First-principles data

r2SCAN predicts that beta-antimony(III,V) oxide has a V/N of 12.9 A^3/atom. When it is measured, the volume is 12.66 Å³/atom (diffraction).
r2SCAN gives SrAu2Cd2 (I4/mmm, No. 139) a V/N of 24.3 A^3/atom.
r2SCAN+D4 gives C3N3Cl3 (2,4,6-trichloro-1,3,5-triazine) (C2/c, No. 15) a V/N of 17.1 A^3/atom. Experiment gives C3N3Cl3 (Pmmn) a volume of 21.63 Å³/atom (diffraction).
r2SCAN+rVV10 predicts that Rb3CuO2 (P42/mnm) has a V/N of 23.3 A^3/atom. In experiments on Rb3CuO2 (P21/c), the volume is 23.79 Å³/atom (diffraction).